DFT results

When SiN2 [Pa-3] is calculated with HSE, the computed widest gap near the Fermi level is 6.900 eV and the computed gap between filled and empty levels is 6.900 eV. When Ba substituting for Sr (6-fold site) in Sr2RuAgO6 [R3] (1 in 8) is calculated with HSE, the computed widest gap near the Fermi level is 0.891 eV, the computed gap between filled and empty levels is 0.891 eV, the net spin moment of the cell is 4 μB and the largest spin moment on one atom is 1.564 μB. We ran HISS on SrCoAsO6 [P312] and found that its computed widest gap near the Fermi level is 2.889 eV, its computed gap between filled and empty levels is 2.889 eV and its largest spin moment on one atom is 1.793 μB. We ran MS-B86bl on a neutral interstitial Ne atom (Neᵢ) in K₃YCl₆ [R3̄, no. 148] (30-atom cell) (remark: doubtful: the cell, or its vacuum, may be too small for this result) and found that its computed widest gap near the Fermi level is 5.814 eV and its computed gap between filled and empty levels is 5.814 eV. When a neutral O vacancy (Vac(O)) (site 2 of 2) in Mg₂VO₃ [Immm, no. 71] (48-atom cell) is calculated with HSE, the computed widest gap near the Fermi level is 3.569 eV, the computed gap between filled and empty levels is 3.569 eV, the net spin moment of the cell is 0.000 μB and the largest spin moment on one atom is 2.339 μB. When Se substituting for O (5-fold site) in Cs3ReO4 [Imm2] (1 in 16) is calculated with DD-r2SCANH, the computed widest gap near the Fermi level is 3.747 eV and the computed gap between filled and empty levels is 3.747 eV. We ran evGW0@r2SCAN on As substituting for Sb (AsSb) in ordered In₀.₅Al₀.₅P₀.₅Sb₀.₅ [P222₁, no. 17] (25% As) (remark: doubtful: differences from other cells or methods may come from unequal k-meshes, smearings or other settings) and found that its computed widest gap near the Fermi level is 0.949 eV and its computed gap between filled and empty levels is 0.949 eV. We ran vdW-DF on W substituting for Fe (WFe) (site 1 of 2) in orthorhombic iron disilicide (12.5% W) (remark: doubtful) and found that its computed widest gap near the Fermi level is 0.292 eV. Measurements on undoped FeSi2 (β, Cmce) find a band gap of 0.85 eV (direct, approximate). We ran HSE on P substituting for Se (PSe) (next to 4 Cd) in BeCd₄Se₅ [I4̄, no. 82] (1 in 15) and found that its computed widest gap near the Fermi level is 1.575 eV, its computed gap between filled and empty levels is 0.000 eV, its net spin moment of the cell is 0.987 μB and its largest spin moment on one atom is 0.201 μB. We ran r2SCAN+rVV10 on a neutral Rb vacancy in Rb2MnSe2 [Ibam] (30-atom cell) (remark: not the ground state) and found that its computed widest gap near the Fermi level is 1.810 eV and its computed gap between filled and empty levels is 0.000 eV. When Rh substituting for P (RhP) in silver thiophosphate [Pmn2₁, no. 31] (1 in 4) is calculated with GGA-PBEsol, the computed widest gap near the Fermi level is 0.340 eV and the computed gap between filled and empty levels is 0.340 eV. Experimentally, undoped Ag3PS4 (Pmn21) has an optical gap of 2.43 eV (at room temperature, by diffuse reflectance). When Cl substituting for Si (site 1 of 3) in orthorhombic BaSi2 [Pnma] (3.12% Cl) is calculated with GGA-PBEsol (remark: doubtful), the computed widest gap near the Fermi level is 0.297 eV. Experiment gives undoped BaSi2 (orthorhombic BaSi2 type, Pnma) a band gap of 1.3 eV (300 K, indirect). When CaGa2SiN4 [I-42m] is calculated with GW (G0W0@r2SCAN), the computed widest gap near the Fermi level is 3.228 eV and the computed gap between filled and empty levels is 3.228 eV. We ran GGA-PBEsol on NaErO2 [R-3m] and found that its computed widest gap near the Fermi level is 0.442 eV. When a neutral interstitial He atom (Heᵢ) in RbGeO₆I [P312, no. 149] (27-atom cell) is calculated with r²SCAN, the computed widest gap near the Fermi level is 3.519 eV and the computed gap between filled and empty levels is 3.519 eV. When a neutral P-on-Ga antisite (site 1 of 3) in Ga3Al2P4Sb [Imm2] (50-atom cell) is calculated with OFR2, the computed widest gap near the Fermi level is 0.293 eV and the computed gap between filled and empty levels is 0.293 eV. When copper-site boron in wurtzite-stannite Cu2MgSe4Si (1 out of 8) is calculated with PBE0, the computed widest gap near the Fermi level is 2.657 eV and the computed gap between filled and empty levels is 2.657 eV. When P substituting for Se (PSe) (site 2 of 6) in Cd₄SiSe₆ [Cc, no. 9] (1 in 24) is calculated with HSE, the computed widest gap near the Fermi level is 1.293 eV and the computed gap between filled and empty levels is 0.000 eV. In experiments on undoped Cd4SiSe6 (monoclinic, Cc), the band gap is 1.95 eV. We ran DD-r2SCANH on a neutral As-on-P antisite in Ga4P2AsSb [P-4m2] (32-atom cell) and found that its computed widest gap near the Fermi level is 1.278 eV and its computed gap between filled and empty levels is 1.278 eV. When scheelite-type calcium molybdate is calculated with DD-RSH-CAM, the computed widest gap near the Fermi level is 6.762 eV and the computed gap between filled and empty levels is 6.762 eV. As measured, it has a band gap of 3.87 eV (powder, optical band gap). We ran HSE on Se substituting for Zn (SeZn) in spinel zinc gallate (25% Se) and found that its computed widest gap near the Fermi level is 2.093 eV and its computed gap between filled and empty levels is 2.093 eV. When a neutral S-on-Hg antisite defect (SHg) in BeCdHgS₃ [P3m1, no. 156] (24-atom cell) is calculated with CAM-B3LYP (remark: doubtful), the computed widest gap near the Fermi level is 3.643 eV. We ran MGGAC on Sb substituting for As (SbAs) in BaPdAsO₅ [C2/c, no. 15] (1 in 4) and found that its computed widest gap near the Fermi level is 1.456 eV and its computed gap between filled and empty levels is 0.000 eV. When TiSi7C8 [Cm] is calculated with AM05, the computed widest gap near the Fermi level is 1.572 eV and the computed gap between filled and empty levels is 1.572 eV.